DFT results

Crystal  Space group  System  Theory  Remark  Result  experimental value
HfS<sub>6</sub>Ti<sub>2</sub>  C2/m, no. 12  -  r2SCAN  -  ε(0) 84  -
Na3SbS4  I-43m  -  HSE06  -  net magnetic moment μ 0.0 μB per atom  -
ZnAl2Te4  I-4  -  HSE06  -  computed energy band gap 2.5 eV  -
O<sub>4</sub>S<sub>3</sub>Sm<sub>4</sub>  Amm2, no. 38  -  r2SCAN  4f moments left out  net magnetic moment μ 0.0 μB per atom  -
B<sub>4</sub>Cr<sub>4</sub>MgSi  Cmmm, no. 65  -  r2SCAN  -  max. atomic moment 0.94 μB; magnetization 0.00 T; magnitude of the spin polarization at the Fermi level 0.0 %; min(E<sub>non</sub>-FM) − E<sub>FM</sub> -28 meV per magnetic atom  -
HSeY  P-6m2, no. 187  -  phonons at Γ and the response to a field (r2SCAN)  -  static dielectric constant used in AMSET 13.8; effective polar-optical-phonon (POP) energy 40 meV  -
Na2PtS2  Cmc21  -  r2SCAN+rVV10  without LO-TO splitting  highest optical phonon frequency at Γ 361 cm^-1  -
BCl<sub>2</sub>Hf<sub>2</sub>  R-3m, no. 166  -  r2SCAN+rVV10  -  computed energy band gap 0.0 eV  -
Cd<sub>2</sub>Lu  P6/mmm, no. 191  -  anisotropic Eliashberg theory in PBEsol  -  anisotropic Eliashberg T<sub>c</sub> 0.3 K  -
WOs2Zn  Fm-3m  element: Zn  PBEsol, harmonic  -  Zn RMS thermal displacement per Cartesian direction at 298 K from PBEsol 0.069 Å  -
Os<sub>3</sub>TcZr<sub>4</sub>  Im-3m, no. 229  -  r2SCAN  -  α²F-weighted log-average phonon energy from r2SCAN 18.4 meV; electron–phonon coupling constant times mean square phonon energy 44 meV²  -
AuNa<sub>2</sub>Sb  Cmcm, no. 63  -  r2SCAN+rVV10  -  ρ<sub>calc</sub> 6.03 g/cm³; decomposition energy (negative if stable) -45 meV per atom; E<sub>coh</sub> per atom 2.73 eV atom⁻¹  -
SeTe<sub>2</sub>  C2, no. 5  -  rev-vdW-DF2  -  ρ<sub>calc</sub> 6.14 g/cm³  -
MgOsB4  Cmmm  -  r2SCAN  -  net magnetic moment μ 0.0 μB per atom  -
Li<sub>2</sub>O<sub>6</sub>TiW  R3, no. 146  -  r2SCAN  without LO-TO splitting  highest optical phonon frequency at Γ 846 cm^-1  -
CdLaZn  P-6m2, no. 187  -  PBEsol  -  atomic volume 24 Å³/atom  -
C15 MgZn2  Fd-3m  wavelength: 250, thickness: 10  PBEsol  -  lowest principal plasma energy 6.36 eV; reflectivity R(λ = 250 nm) 84 %; −ε<sub>1</sub>/ε<sub>2</sub> at 250 nm 3.93; CIELAB L* 93; a* 1; b* value -2  -
Au<sub>2</sub>BaGeSe<sub>4</sub>  I222, no. 23  -  PBE  -  enthalpy of formation -0.7 eV atom⁻¹  -
cubic perovskite CaCsF<sub>3</sub>  -  -  HSE06  -  electronic part of the relative permittivity (ε<sub>el</sub>) 2.19; lowest optical phonon frequency ω<sub>opt</sub>(Γ) 86 cm^-1; wavenumber of the highest vibrational mode at the Brillouin zone center with TO–LO splitting 435 cm^-1  -
Os<sub>2</sub>SiTi  Fm-3m, no. 225  -  r2SCAN  -  atomic volume 14 Å³/atom  -
N<sub>4</sub>Zr<sub>3</sub>  R-3m, no. 166  -  HSE06  -  computed minimum direct energy gap 2.06 eV  N4Zr3 (cubic Th3P4 type, I-43d): band gap = 1.6 eV (direct; spectroscopy combined with theory, soft X-ray spectroscopy)
MgNaSb  P4/nmm, no. 129  -  PBEsol, at 300 K with vibrations  -  atomic volume at 300 K with phonon contributions (PBEsol) 27.71 Å³/atom  volume = 27.57 Å³/atom (diffraction)
thortveitite-type Ge<sub>2</sub>In<sub>2</sub>O<sub>7</sub>  C2/m, no. 12  -  r2SCAN  -  computed energy band gap 2.8 eV  band gap = 4.43 eV
KNaO<sub>3</sub>Ti  C2/c, no. 15  -  r2SCAN+rVV10  without LO-TO splitting  highest optical phonon frequency at Γ 812 cm^-1  -
Pb<sub>3</sub>S<sub>17</sub>Zn<sub>17</sub>  P3m1, no. 156  wavelength: 555, thickness: 200  PBEsol  -  b* value -3; C* 3; integrated solar absorptance A<sub>sol</sub> of an optically flat surface 72 %; daylight transmittance at a film thickness of 200 nm 2 %; spectral width of the hyperbolic region 0.25 eV; difference in reflectivity between polarization directions at a wavelength of 555 nm 18 points  -
LaPtSb  F-43m, no. 216  start: r²SCAN  G₀W₀@r2SCAN  -  minimum direct G0W0 band gap (r2SCAN starting point) 0.62 eV; energy difference between the lowest direct and fundamental quasiparticle gaps (G₀W₀, r²SCAN starting point) 0.00 eV  -
IOSc  Pmmn, no. 59  -  r2SCAN+D4  without LO-TO splitting  highest optical phonon frequency at Γ 548 cm^-1  -
CO<sub>5</sub>Sb<sub>2</sub>  Pc, no. 7  -  r2SCAN  -  enthalpy of formation -1.4 eV atom⁻¹  -
ZnSeO3  R-3  -  r2SCAN+rVV10  -  ρ<sub>calc</sub> 4.91 g/cm³; E<sub>coh</sub> per atom 3.77 eV atom⁻¹  ZnSeO3 (α): density = 3.94 g/cm³
CsScP2O7  R3m  -  r2SCAN  -  atomic volume 15 Å³/atom  -
Cs<sub>2</sub>LiO<sub>4</sub>V  Cmc2<sub>1</sub>, no. 36  temperature: 300  r2SCAN  -  largest eigenvalue of κ<sub>lat</sub> (r2SCAN, phonon BTE, T = 300 K) 1.35 W/(m·K); lattice contribution to the thermal conductivity at 300 K (directional average, single isotope per element, r2SCAN + BTE) 0.99 W/(m·K); τ<sub>4ph</sub>⁻¹/τ<sub>tot</sub>⁻¹ for heat-carrying modes (r2SCAN-BTE, T = 300 K) 21 %; phonon MFP at 50% of cumulative κ<sub>L</sub> at 300 K from the Boltzmann transport equation with r2SCAN 10.2 nm  -
CsCd(NO2)3  R3  -  at 0 K, r2SCAN  -  largest clamped electro-optic coefficient 2.88 pm/V; clamped n³r/ε in the optimal direction (ε parallel to the applied field) 2.48 pm/V; maximum clamped electro-optic figure of merit n³r 13.9 pm/V  -